| Formula | Space group | Case | measured | Functional | Magnetic moment per atom [μ_B/atom] |
|---|---|---|---|---|---|
| cubic perovskite barium ruthenium trioxide | Pm-3m | - | saturation moment per atom 0.16 μB (3C cubic perovskite) | PBE+rVV10L | 0.33 |
| CrTiHfN3 | P3m1 | +2% biaxial strain in the (0001) plane | - | PBE | 0.28 |
| Mn2CoAgSb2 | R3m | - | - | vdW-DF-C09 | 1.34 |
| FeNiB2 | I-4m2 | - | - | PBE | 0.27 |